First-principles data

r2SCAN predicts that Al6AsP2Sb3 (P31m) has an electron band mass of 0.17 m0. PBE gives Zn3AlGaO6 (Pm) an electron band mass of 0.22 m0. PBEsol gives the (0001) facet of Co3Ru (P6_3/mmc) (8.0 Å film) a specific surface energy of 2.74 J m⁻². r2SCAN gives As substituting for Se (site 1 of 4) in a sheet of Sn2GeS2Se4 (25% As) (remark: doubtful) a total magnetic moment per cell of 0.000 μB and a maximum site-projected spin moment of 0.000 μB. PBEsol gives a neutral Cd interstitial in cubic RbCdF3 (Pm-3m) (40-atom cell) a maximum displacement of a host atom from its unrelaxed position of 0.668 Å. HSE06@PBE gives an As_P center in langasite-type Ba3Zn3P2TeO14 (1 in 4) a calculated largest energy gap near the Fermi level of 4.539 eV and a calculated HOMO-LUMO gap of 4.539 eV. PBEsol predicts that PtAg3 (Pm-3m) has a unit-cell parameter a of 4.008 Å, a volumetric mass density of 13.38 g/cc, an average nearest-neighbor distance of 2.834 Å and a minimum distance between any two atoms of 2.834 Å. PBE predicts that the (100) facet of ordered Ta0.25Nb0.75N (Imm2) (7.4 Å film) has a density of states N(E) averaged over approximately EF ± 0.2 eV of 0.504 states/eV per atom. PBEsol predicts that a Li_Mg center in MgHfB4 (Pmmm) (1 in 4) has a density of states N(E) averaged over approximately EF ± 0.4 eV of 0.232 states/eV per atom. PET-OMAD-S (machine-learned potential) predicts that B1 hafnium nitride has a compression modulus of 264 GPa. Measurements on HfN (Fm-3m) find a bulk modulus of 306 GPa (rock salt, from single-crystal elastic constants). PBEsol predicts that the (11-20) facet of ordered HgSe0.5Te0.5 (R3m) (6.7 Å film) has an average nearest-neighbor distance of 2.659 Å, an extent of the slab's atomic coordinates along the surface normal of 5.017 Å and a minimum distance between any two atoms of 2.596 Å. r2SCAN predicts that fluorite-type cobalt disilicide (Fm-3m) has an atomic volume of 12.5 Å^3/atom. Measurements on it find a volume of 12.87 Å³/atom (diffraction).